First-principles data

Within r2SCAN, Tm2Ir5B4 (Fmmm) is found to have a density of 14.97 g cm⁻³, a formation energy ΔE_cp relative to the most competing phases of -31 meV atom⁻¹ and an electronic DOS g(E_F) of 0.28 per eV per atom.

Within PBE, Cu2Be4S3 (P-4m2) is found to have a V/N of 14.0 Å^3/atom.

Within r2SCAN, WC-type molybdenum monocarbide is found to have a G of 254 GPa and a modulus of elasticity of 618 GPa.

CoB2O4F2 (Cm) was studied in r²SCAN+rVV10, where its V/N equals 8.2 Å^3/atom.

Within r²SCANh, NaLiGeF6 (R3) is found to have a V/N of 11.6 Å^3/atom.

Within r2SCAN, Na2Hf2As2O (I4/mmm) is found to have a magnetization M of 0.00 μ_B/atom.

Within HSE06, CaMn2Sb2 (I4_1md) is found to have a calculated smallest direct band-gap energy E_g,dir of 1.05 eV and a density of 4.80 g cm⁻³.

In experiments on Rb4CdBr6 (R-3c), the formation enthalpy is -1920 kJ/mol (by solution calorimetry). Within r²SCAN+rVV10, Rb4CdBr6 (R-3c) is found to have a formation enthalpy of -1.76 eV atom⁻¹.

Within r2SCAN, K2EuTa2O7 (I4/mmm) is found to have a formation enthalpy of -3.00 eV atom⁻¹.

RbGd2F7 (Fd-3m) was studied in PBE, where its formation enthalpy equals -3.79 eV atom⁻¹.

manganese(III) chloride (MnCl3) (C2/c) was studied in r²SCAN+U+rVV10, where its density equals 3.10 g cm⁻³, its formation energy ΔE_cp relative to the most competing phases equals 67 meV atom⁻¹ and its electronic DOS g(E_F) equals 0.08 per eV per atom.

Within LDA, NaTl2InF6 (Fm-3m) is found to have a TD-DFT reflectivity R at λ = 58.4 nm of 1.5 %, a TD-DFT reflectivity R at λ = 30.4 nm of 0.85 %, an absorption length at 58.4 nm (TDDFT) of 18.6 nm and an absorption length at 30.4 nm (TDDFT) of 13.8 nm.

In experiments on Co2TiSi (Fm-3m), the Curie temperature is 375 K (L2_1). Co2TiSi (Fm-3m) (transition: Curie) was studied in PBE linear response, Monte Carlo, where its linear-response Curie temperature T_C equals 498 K.

La2Mn2O3Se2 (I4/mmm) was studied in r²SCAN+rVV10, where its magnetization M equals 0.00 μ_B/atom.

Within r2SCAN, Ac4Cu3IrO12 (P-1) is found to have a formation enthalpy of -2.29 eV atom⁻¹.

LuBeTaO5 (C2/c) was studied in r²SCANh, where its magnetization M equals 0.00 μ_B/atom.

Experimentally, Sr2CrOsO6 (R-3) has a saturation moment per atom of 0.022 μB (polycrystal, 4.5 K, vibrating-sample magnetometry up to 35 T). Within r²SCAN+U, Sr2CrOsO6 (P4/mbm) is found to have a magnetization M of 0.00 μ_B/atom.

YBiCr2O8 (F222) was studied in r²SCAN+U, where its V/N equals 13.7 Å^3/atom.

Within HSEsol, Cs3Cd2ZnAs3 (P-62m) is found to have a calculated smallest direct band-gap energy E_g,dir of 0.74 eV and a density of 5.19 g cm⁻³.

Within PBE0, double perovskite cesium sodium yttrium chloride is found to have a calculated smallest direct band-gap energy E_g,dir of 7.32 eV, a density of 3.08 g cm⁻³ and a formation energy ΔE_cp relative to the most competing phases of -22 meV atom⁻¹.

Within r2SCAN, Ca3Cu3Ge4 (Cmcm) is found to have a V/N of 20.0 Å^3/atom.

Ni2Ga3 (P-3m1) was studied in PBE, where its formation enthalpy equals -0.41 eV atom⁻¹.

thallium(III) chloride (TlCl3) (P6_3/m) was studied in a fit to the RPA's screening (on r²SCAN's bands), where its screening parameter equals 1.22 Å⁻¹.

NaLuPd2F8 (I422) was studied in HSE06, where its calculated energy band gap equals 3.30 eV.